δ-yttrium dihydride
functional: BEEF-vdW
unit-cell edge length a: 5.216 Å
experiment: a = 5.21 Å (β (fluorite), 300 K)

rock-salt yttrium monosulfide (space group Fm-3m)
functional: RPBE
unit-cell edge length a: 5.575 Å
experiment: a = 5.496 Å (cubic)

alpha-cesium antimony chloride (space group P321)
functional: SCAN
unit-cell edge length a: 7.596 Å
length of lattice vector c: 9.309 Å
experiment: a = 7.633, c = 9.345 Å (diffraction)

inverse spinel magnesium indium sulfide (space group Imma), at the r²SCAN equilibrium geometry
functional: G0W0@PBE
theoretical band-gap energy: 1.99 eV

zincochromite (zinc chromite)
functional: rev-vdW-DF2
compression modulus: 186 GPa
experiment: bulk modulus 183.1 GPa (spinel)

Ba<sub>2</sub>B<sub>6</sub>O<sub>9</sub>(OH)<sub>4</sub> (space group P2<sub>1</sub>), at the r²SCAN equilibrium geometry
functional: LC-ωPBE
theoretical smallest direct gap: 12.92 eV

inverse spinel nickel ferrite (space group Imma)
functional: revPBE
local spin moment on Ni: 1.42 μ_B
local spin moment on Fe: 3.60 μ_B
experiment: NiFe2O4 (inverse spinel, Fd-3m): ordered moment 2.22 μB (for Ni, neutron diffraction), ordered moment 4.73 μB (for Fe, octahedral B site, neutron diffraction)

half-Heusler titanium nickel tin
functional: BEEF-vdW, with its ensemble's spread
E<sub>form</sub>: -0.47 eV/atom

KAg2PS4 (space group I-42m)
functional: PBE0
theoretical smallest direct gap: 3.76 eV

molybdenum tribromide (MoBr<sub>3</sub>) (space group Pmmn)
functional: optB86b-vdW
remark: in its own antiferromagnetic order
magnetic moment per atom: 0.00 μB per atom

arsenic triiodide (AsI<sub>3</sub>) (space group R-3)
functional: r2SCAN+rVV10
V/N: 37.7 Å3/atom
experiment: volume 40.19 Å³/atom (diffraction)

TaCl4 (space group C2/m)
functional: vdW-DF3-opt2
E<sub>form</sub>: -1.52 eV/atom
experiment: formation enthalpy -705 kJ/mol (monoclinic, 298 K)

covellite copper monosulfide (space group P6<sub>3</sub>/mmc)
functional: SCAN
remark: the same as without the splitting, since it is a metal in SCAN
NAC-corrected ω<sub>max</sub> at Γ: 446 1/cm

tetragonal cadmium diphosphide, at the r²SCAN equilibrium geometry
functional: r2SCAN with spin-orbit coupling, by independent particles and with the shift to HSE06's gap
high-frequency relative permittivity: 8.45
experiment: CdP2 (tetragonal): electronic permittivity 8.1 (single crystal, in the basal plane, 300 K, infrared reflectivity oscillator fit)

Zn<sub>3</sub>In<sub>2</sub>S<sub>6</sub> (space group P3m1)
functional: r2SCAN meta-GGA
E<sub>form</sub>: -0.81 eV/atom

Bi<sub>2</sub>CdS<sub>4</sub> (space group C2/m)
functional: r2SCAN meta-GGA
unit-cell edge length a: 13.144 Å
b-axis length: 3.995 Å
length of lattice vector c: 14.911 Å
∠(a, c): 115.95 °
experiment: a = 13.12, b = 3.986, c = 14.623 Å (single crystal, 296.2 K, single-crystal X-ray diffraction, on the paper's own axes)

potassium magnesium carbonate (K<sub>2</sub>Mg(CO<sub>3</sub>)<sub>2</sub>) (space group R-3m)
functional: r2SCAN+rVV10
effective isotropic shear modulus μ: 26.6 GPa
isotropic modulus of elasticity E: 70.7 GPa
ν<sub>iso</sub>: 0.331
single-crystal elastic constant C11: 191 GPa
single-crystal elastic constant C12: 59.1 GPa
single-crystal elastic constant C13: 36.1 GPa

pyrophanite (manganese titanate) (space group R-3)
functional: vdW-DF-cx
E<sub>form</sub>: -2.53 eV/atom
experiment: formation enthalpy -1354 kJ/mol (298 K)

β-silver iodide
functional: HSE06 hybrid DFT
single-crystal elastic constant C33: 37.9 GPa
single-crystal elastic constant C44: 4.9 GPa
single-crystal elastic constant C66: 5.3 GPa
experiment: C33 35.4 GPa (wurtzite, 298 K), C44 3.7 GPa (wurtzite, 298 K), C66 3.99 GPa (wurtzite, 298 K)

TlBiS2 (space group R-3m)
functional: r2SCAN+rVV10
cohesive energy: 3.26 eV/atom

Ba<sub>2</sub>V<sub>2</sub>Te<sub>2</sub>O<sub>11</sub> (space group P2<sub>1</sub>/m)
functional: DFT (PBE)
unit-cell edge length a: 7.659 Å
b-axis length: 7.778 Å
length of lattice vector c: 9.751 Å
∠(a, c): 93.99 °

CuCrO2 (space group R-3m)
functional: PBE+U
compression modulus: 155 GPa
experiment: bulk modulus 156.7 GPa (powder, high-pressure X-ray diffraction)

spinel magnesium chromite
functional: r2SCAN+U
V/N: 10.4 Å3/atom
experiment: volume 10.33 Å³/atom (diffraction)

rutile osmium dioxide
functional: BEEF-vdW
V/N: 11.0 Å3/atom
experiment: volume 10.75 Å³/atom (diffraction)